1. monoclinic NiPdPt2Si4 (Pm): DFT (LDA) DOS near EF (about ±0.2 eV) 0.279 states/eV per atom
2. In2SbBi (P4mm): revPBE+D3(BJ) (remark: doubtful) DOS near EF (about ±0.2 eV) 0.327 states/eV per atom
3. InGaBiCl (P3m1), on the lattice of InGaSbCl: DFT (LDA) DOS near EF (about ±0.2 eV) 0.327 states/eV per atom
4. tetragonal ordered Mn3Si0.5Sn0.5C (P4/mmm): DFT-PBEsol DOS near EF (about ±0.2 eV) 0.694 states/eV per atom, spin polarization ratio near the Fermi energy -37.11 %, maximum local spin moment 0.995 μ_B
5. Ti2Nb3Mo3 (Pmm2): DFT-PBE DOS near EF (about ±0.2 eV) 1.273 states/eV per atom
6. tetragonal GaNiZn2 (P4/mmm), +0.5% isotropic strain within the (001) plane: DFT-PBEsol DOS near EF (about ±0.2 eV) 0.393 states/eV per atom
7. tetragonal Ge2Hf3 (P4/mbm), -2% isotropic strain within the (110) plane: DFT (r2SCAN) DOS near EF (about ±0.2 eV) 0.598 states/eV per atom, strain energy 12.80 meV per atom, average of the two in-plane principal stresses (tension taken as positive) -5.615 GPa
8. orthorhombic Ge2PbSn (Pmm2), uniaxial [001] strain of +1.6%: DFT-PBE DOS near EF (about ±0.2 eV) 0.214 states/eV per atom, average vF 5.621 10⁵ m/s, strain energy 0.861 meV per atom, σ_uniaxial (tensile > 0) 0.595 GPa
9. TiCo2Al (P4/mmm), -1.5% uniaxial strain along [001]: DFT (r2SCAN) DOS near EF (about ±0.2 eV) 0.295 states/eV per atom, average vF 4.449 10⁵ m/s, spin polarization ratio near the Fermi energy 93.07 %, maximum local spin moment 0.858 μ_B, strain energy 1.758 meV per atom, σ_uniaxial (tensile > 0) -3.284 GPa [expt.: unstrained TiCo2Al (Fm-3m): ordered moment 0.35 μB (for Co)]
10. Cu3Au-type Pt3V: WC DOS near EF (about ±0.2 eV) 1.135 states/eV per atom, spin polarization ratio near the Fermi energy 72.43 %, maximum local spin moment 1.424 μ_B [expt.: Pt3V (phase not stated): ordered moment 1 μB (for V, 1.7 K, atomically ordered)]
11. trigonal AsGa3PSb (P3m1), ε_biax = +1.5% in the (0001) plane, all other strains zero: DFT (r2SCAN) DOS near EF (about ±0.2 eV) 0.016 states/eV per atom
12. hexagonal C2CrTa (P-6m2): DFT-PBE DOS near EF (about ±0.2 eV) 0.672 states/eV per atom, average vF 3.519 10⁵ m/s
13. TiGeSi (F222): revPBE DOS near EF (about ±0.2 eV) 0.382 states/eV per atom
14. tetragonal AlFeLa2O6 (P4/mmm): DFT-PBEsol DOS near EF (about ±0.2 eV) 0.257 states/eV per atom, spin polarization ratio near the Fermi energy -57.52 %
15. orthorhombic BiPZn3 (Pmm2), +2.4% isotropic strain within the (001) plane: DFT-PBE DOS near EF (about ±0.2 eV) 0.243 states/eV per atom, average of the two in-plane principal stresses (tension taken as positive) 1.360 GPa
16. cubic Co3Fe (Pm-3m): DFT (LDA) DOS near EF (about ±0.2 eV) 1.228 states/eV per atom, average vF 2.972 10⁵ m/s, spin polarization ratio near the Fermi energy -52.14 %, maximum local spin moment 2.485 μ_B
17. hcp Ru: DFT-PBE DOS near EF (about ±0.2 eV) 0.811 states/eV per atom, average vF 6.702 10⁵ m/s
18. SnWS2Se2 (P3m1): rVV10 DOS near EF (about ±0.2 eV) 0.278 states/eV per atom, polycrystalline shear modulus in the Voigt-Reuss-Hill approximation 23.25 GPa, modulus of elasticity (Hill average) 58.85 GPa, C11 125.0 GPa, C12 33.37 GPa, C13 17.46 GPa
19. theta-Ni2Si: DFT-PBE DOS near EF (about ±0.2 eV) 0.548 states/eV per atom
20. rhombohedral Ag4PSbSr (R3m), -1% isotropic strain within the (0001) plane: DFT-PBEsol DOS near EF (about ±0.2 eV) 0.175 states/eV per atom, strain energy 2.325 meV per atom, average of the two in-plane principal stresses (tension taken as positive) -1.758 GPa
21. tetragonal N3Ti2Zr (I4/mmm): DFT-PBEsol DOS near EF (about ±0.2 eV) 0.381 states/eV per atom
22. orthorhombic As3BiGa4 (Pmm2): PW91 DOS near EF (about ±0.2 eV) 0.014 states/eV per atom
23. K2TaBiO6 (P4/mmm): DFT-PBEsol DOS near EF (about ±0.2 eV) 0.246 states/eV per atom, polycrystalline shear modulus in the Voigt-Reuss-Hill approximation 98.90 GPa, modulus of elasticity (Hill average) 236.7 GPa, Hill-averaged Poisson ratio 0.197, aggregate compressional wave velocity VP 6.166 km/s, speed of sound (shear waves, polycrystal) 3.789 km/s
24. cubic AlInO3 (Pm-3m): DFT-PBE DOS near EF (about ±0.2 eV) 0.270 states/eV per atom, polycrystalline shear modulus in the Voigt-Reuss-Hill approximation 81.55 GPa, modulus of elasticity (Hill average) 212.4 GPa, C11 265.6 GPa, C12 136.1 GPa, C44 95.12 GPa
25. tetragonal F2Na5P (P4/mmm), 3 GPa: r2SCAN+D3(BJ) (remark: doubtful) DOS near EF (about ±0.2 eV) 0.056 states/eV per atom
26. hexagonal MoTe4V (P-6m2): rev-vdW-DF2 DOS near EF (about ±0.2 eV) 0.299 states/eV per atom, spin polarization ratio near the Fermi energy -25.24 %, maximum local spin moment 0.863 μ_B
27. YAl2 (Fd-3m), +1.5% biaxial strain in the (001) plane: DFT-PBEsol DOS near EF (about ±0.2 eV) 0.596 states/eV per atom, strain energy 5.233 meV per atom, average of the two in-plane principal stresses (tension taken as positive) 2.872 GPa
28. orthorhombic Fe2NiPt (Cmmm), -3% isotropic strain within the (010) plane: DFT-PBEsol DOS near EF (about ±0.2 eV) 0.688 states/eV per atom, spin polarization ratio near the Fermi energy -27.45 %, maximum local spin moment 2.612 μ_B, strain energy 28.45 meV per atom, average of the two in-plane principal stresses (tension taken as positive) -12.64 GPa
29. tetragonal CaSb2Zn2 (I4/mmm), 4 GPa: DFT-PBEsol DOS near EF (about ±0.2 eV) 0.328 states/eV per atom
30. AgSb3 (Pm-3m): DFT (r2SCAN) DOS near EF (about ±0.2 eV) 0.564 states/eV per atom
31. hexagonal ordered Ru2Ge0.5Si0.5 (P-6m2): AM05 DOS near EF (about ±0.2 eV) 1.411 states/eV per atom, spin polarization ratio near the Fermi energy -21.78 %, maximum local spin moment 0.485 μ_B
32. Se2Ti, 2D form, lattice fixed to that of TaSe2: DFT-PBEsol DOS near EF (about ±0.2 eV) 0.322 states/eV per atom